| Crystal | Space group | Theory | Formation energy [eV/atom] | expt. |
|---|---|---|---|---|
| Li2BeF4 | Cmcm | r2SCAN+rVV10 | -3.30 | Li2BeF4 (hexagonal, R-3): formation enthalpy = -2272.7 kJ/mol (298 K) |
| W2CuK3O8 | #2 | r2SCAN meta-GGA | -2.11 | - |
| IrLaGe3 | #107 | r2SCAN meta-GGA | -0.77 | - |
| Al4Ir4Ca3 | #217 | r2SCAN meta-GGA | -0.73 | - |
| HoIn9 | Cmmm | r2SCAN meta-GGA | -0.17 | - |
| Pb2OsC6N6 | #147 | r2SCAN+rVV10 | 0.13 | - |
| B11 CuTi | - | r2SCAN meta-GGA | -0.14 | formation enthalpy = -22.25 kJ/mol (calorimetry) |
| Cr3Si-type PtV3 | - | r2SCAN meta-GGA | -0.49 | - |
| PbPd4Li3 | #65 | r2SCAN meta-GGA | -0.43 | - |
| RaNiO3 | P63/mmc | r2SCAN+U | -1.82 | - |
| caesium lead fluoride | #62 | r2SCAN meta-GGA | -2.70 | - |
| scandium sesquiselenide | #156 | r2SCAN meta-GGA | -1.93 | - |
| Re3N | #160 | r2SCAN meta-GGA | 0.01 | - |
| TeI2Br | #12 | optB86b-vdW | -0.09 | - |
| Be3Cu2Ru | #123 | r2SCAN meta-GGA | -0.15 | - |
| Tl2S | P42/mnm | rev-vdW-DF2 | -0.07 | Tl2S (anti-CdI2 type): formation enthalpy = -97 kJ/mol |
| GeAs4Te7 | #164 | optB86b-vdW | -0.02 | - |
| Tl2Na2SiSe4 | #4 | r2SCAN+rVV10 | -0.82 | - |
| FeAsTe | #14 | r2SCAN meta-GGA | -0.01 | - |
| ScZrZn2 | Fm-3m | DFT (PBEsol) | -0.32 | - |
| AlNaFr2I6 | #225 | r2SCAN+rVV10 | -1.28 | - |
| CuCsF4 | #15 | r2SCAN+rVV10 | -2.23 | - |
| HgNaP | #194 | r2SCAN+rVV10 | -0.27 | - |
| BiSrO2Cl | #63 | r2SCAN meta-GGA | -2.23 | - |
| Ti3Nd2O9 | #12 | r2SCAN meta-GGA | -3.52 | - |
| NiAs-type titanium monoarsenide | #194 | r2SCAN meta-GGA | -1.05 | - |
| HfGeTe4 | #164 | r2SCAN+rVV10 | -0.44 | - |
| AuSrNa3 | #99 | r2SCAN+rVV10 | -0.24 | - |
| Zr3P | #82 | r2SCAN meta-GGA | -0.92 | - |
| Th5Cu2As2O8 | #139 | r2SCAN meta-GGA | -3.21 | - |
| KNb2ReSe6 | P-6 | r2SCAN+rVV10 | -1.01 | - |
| AlZr2C MAX phase | #194 | DFT (PBEsol) | -0.71 | - |